formula, space group, theory, remark, result, observed
KY2SbTe2, P-3m1, HSE06, -, calculated minimum direct energy gap 2.02 eV; calculated band gap in the presence of spin-orbit coupling 0.47 eV, -
La₂Zn₂SbAsO₂, R3m, HSE06, -, calculated minimum direct energy gap 0.97 eV; ρ 6.36 g/cm^3, -
CsC6O3NH4, P21/c, HSE06, -, calculated minimum direct energy gap 3.83 eV; calculated band gap in the presence of spin-orbit coupling 3.83 eV, -
Sc₂GaAlO₆, P2₁/c, HSE06+D3, -, calculated minimum direct energy gap 6.82 eV; calculated band gap in the presence of spin-orbit coupling 6.75 eV; ρ 5.00 g/cm^3; energy above the convex hull of competing phases 25 meV per atom, -
Al₂Mo₃N₆, P6₃22, HSE06, -, calculated minimum direct energy gap 1.54 eV; calculated band gap in the presence of spin-orbit coupling 1.06 eV, -
InMoO4(OH), P-1, HSE06+D3, -, calculated minimum direct energy gap 4.99 eV; calculated band gap in the presence of spin-orbit coupling 4.93 eV; ρ 4.15 g/cm^3; energy above the convex hull of competing phases 0 meV per atom, -
Hg5Ga2Se8, I-4m2, HSE06, -, calculated minimum direct energy gap 0.81 eV; calculated band gap in the presence of spin-orbit coupling 0.69 eV; ρ 7.06 g/cm^3; energy above the convex hull of competing phases 14 meV per atom, Hg5Ga2Se8 (cubic): density 7.3806 g/cm³ (X-ray density)
delafossite AgScO₂, -, HSE06, -, calculated minimum direct energy gap 4.16 eV; calculated band gap in the presence of spin-orbit coupling 3.50 eV, "optical gap 3.8 eV (powder, diffuse reflectance)"
LiPrO₂, P2₁/c, HSE06, 4f levels left out, calculated minimum direct energy gap 5.28 eV, -
Cs₂Rb₂CaIn₂As₄, Pccm, r2SCAN+rVV10, -, calculated minimum direct energy gap 0.98 eV, -
GdHS, P6̄m2, HSE06, -, calculated minimum direct energy gap 3.18 eV; calculated band gap in the presence of spin-orbit coupling 2.49 eV, -
YBiS₃, P2₁3, HSE06, -, calculated minimum direct energy gap 2.85 eV, -
Si₂C₂H, P3̄m1, HSE06, -, calculated minimum direct energy gap 4.05 eV, -
GdScS₃, Pnma, HSE06, -, calculated minimum direct energy gap 1.14 eV, band gap 2.1 eV (optical band gap)
magnesium pyroarsenate, P2₁/c, r2SCAN, -, calculated minimum direct energy gap 4.17 eV, -
LiVMoO₆, P2₁/m, HSE06, -, calculated minimum direct energy gap 4.16 eV; calculated band gap in the presence of spin-orbit coupling 4.09 eV, -